Simulation summary

compound, space group, case, method, remark, result, lab value
WMoS3Se, Cm, -, PBE+D3(BJ), without LO-TO splitting, maximum zone-center phonon frequency (no LO-TO splitting) 438 1/cm, -
cotunnite-type calcium hydride, -, -, HSE06@PBE, -, computed band-gap energy 4.20 eV, -
HfTiGe2, #65, -, optB86b-vdW, -, atomic volume 17.4 Å^3/atom, -
MoNiSi, #216, -, DFT-r2SCAN, -, N(E) within ~0.2 eV of EF 0.442 states/eV per atom; mean Fermi velocity ⟨vF⟩ 1.764 10⁵ m/s; spin polarization P close to the Fermi level 35.85 %; maximum site-projected spin moment 1.401 μB, -
NiCuIn4, #97, -, MACE-MPA-0 (machine-learned potential), -, E_form -0.06 eV atom⁻¹, -
Mg2AsTe2, #194, at 6 GPa, DFT-PBEsol, -, N(E) within ~0.2 eV of EF 0.630 states/eV per atom, -
BaAlSiH, #156, biaxially strained by -2.4% in the (0001) plane, DFT-PBE, without LO-TO splitting, maximum zone-center phonon frequency (no LO-TO splitting) 1260 1/cm, -
AlBN2, R3m, "+2% biaxial strain in the (0001) plane, other dimensions held", WC, -, mh* (harmonic average over directions) 0.633 m_0, -
HfVSiGe, Pmm2, +1.2% biaxial strain in the (001) plane, DFT-r2SCAN, -, N(E) within ~0.2 eV of EF 0.513 states/eV per atom, -
HfTa2Nb2N5, Amm2, -, r2SCAN+D3(BJ)-ATM, doubtful: it includes the strain energy of another functional's geometry, E_form -1.29 eV atom⁻¹, -
Ga3N2As, #44, strained +4.5% in shear between [100] and [010], DFT (LDA), -, N(E) within ~0.2 eV of EF 0.045 states/eV per atom; strain-induced change in total energy 4.215 meV per atom; shear stress 2.118 GPa, -
NiSi2, Fm-3m, -0.75% biaxial strain in the (001) plane, GFN1-xTB (tight binding), -, lowest zone-center optical phonon frequency (negative if imaginary) 166.9 1/cm, -
HfSnSSe3, #156, at 1.5 GPa, B3LYP, -, computed Eg (direct) 2.343 eV, -
Sn2WMoS8, Pmm2, -1.5% biaxial strain in the (100) plane, rev-vdW-DF2, -, N(E) within ~0.4 eV of EF 0.365 states/eV per atom, -
Ge3Si7, #160, -, Tersoff (force field), -, bulk modulus K 91 GPa, -
InGaP2, #156, biaxially strained by -1.2% in the (0001) plane, DFT-PBEsol, without LO-TO splitting, maximum zone-center phonon frequency (no LO-TO splitting) 358 1/cm, "unstrained InGaP2 (alloy, F-43m): highest zone-centre phonon = 372 cm⁻¹ (infrared transmission)"